Calculated properties

1. Ag2BiSb (P-6m2): DFT-PBE V/N 25.3 A^3/atom
2. lanthanum hexaboride (LaB6) (Pm-3m): DFT-PBE V/N 10.2 A^3/atom [lab value: volume = 10.26 Å³/atom (diffraction)]
3. ordered GaP0.4As0.6 (R3m), uniaxial strain ε = +1.5% along [11-20]: PET-OMAD-S+D3(BJ) (machine-learned potential) V/N 21.1 A^3/atom
4. ordered Ga0.75Al0.25P (Cm), +1% (010) biaxial strain: DFT (r2SCAN) V/N 20.6 A^3/atom
5. lanthanum yttrium oxide (LaYO3) (P3m1), +3% (0001) biaxial strain: vdW-DF-cx V/N 15.2 A^3/atom
6. bismuth(III) oxide (Bi2O3) (P-3m1): DFT-PBEsol V/N 15.2 A^3/atom [lab value: Bi2O3 (P-421c): volume = 16.88 Å³/atom (diffraction)]
7. PZT 50/50 (Pb2ZrTiO6) (Pmm2), +2.4% (010) biaxial strain: DFT (LDA) V/N 13.6 A^3/atom
8. KCuO (I4/mmm): PBE+D3(BJ) V/N 19.5 A^3/atom [lab value: volume = 19.82 Å³/atom (diffraction)]
9. Ag2CuSn (P2_1/m): DFT (r2SCAN) V/N 17.3 A^3/atom
10. titanium monosilicide (TiSi) (Cmmm): PET-OMat-S (machine-learned potential) V/N 14.6 A^3/atom
11. antiperovskite Na3OCl, -1% (111) biaxial strain: DFT-PBEsol V/N 17.8 A^3/atom [lab value: unstrained Na3OCl (Pm-3m): volume = 18.18 Å³/atom (diffraction)]
12. Ta4VC5 (I4/mmm), uniaxial strain ε = +3% along [100]: PET-OMAD-S (machine-learned potential) V/N 10.7 A^3/atom
13. Hf2ZrTiSi4 (Pm): DFT-PBE V/N 16.8 A^3/atom
14. CuSnO2 (Imma), -1% (100) biaxial strain: DFT-PBEsol V/N 16.4 A^3/atom
15. Co3NiSi8 (R-3m), -1% uniaxial strain along [1-100]: DFT-PBE V/N 12.9 A^3/atom
16. tetragonal copper mercury iodide, +1.2% (100) biaxial strain: DFT (LDA) V/N 29.4 A^3/atom [lab value: unstrained Cu2HgI4 (I-42m): volume = 32.45 Å³/atom (diffraction)]
17. 6H-ZnSe (P63mc), started as P63mc: SevenNet-0+D3(BJ) (machine-learned potential) V/N 22.8 A^3/atom [lab value: ZnSe (F-43m): volume = 22.55 Å³/atom (diffraction)]
18. K2LiFeF6 (P-3m1): PBE+U V/N 15.0 A^3/atom
19. K3In3Bi2 (P-6m2): DFT-PBEsol V/N 36.2 A^3/atom
20. WMoN2 (P-6m2), -2% biaxial strain in the (0001) plane: DFT-PBE V/N 10.0 A^3/atom
21. SbVSe4 (P-6m2), spins alternating (10-10) planes: PBE+D3(BJ) V/N 22.0 A^3/atom
22. Ti5Nb2N7 (C2/m), C2/m chemical order, 38% hetero-pairs: DFT-PBE V/N 9.9 A^3/atom
23. MgZnO2 (P3m1), -2% uniaxial strain along [0001]: DFT-PBE V/N 12.2 A^3/atom
24. Mo2SSe2Te (Pm): rev-vdW-DF2 V/N 21.1 A^3/atom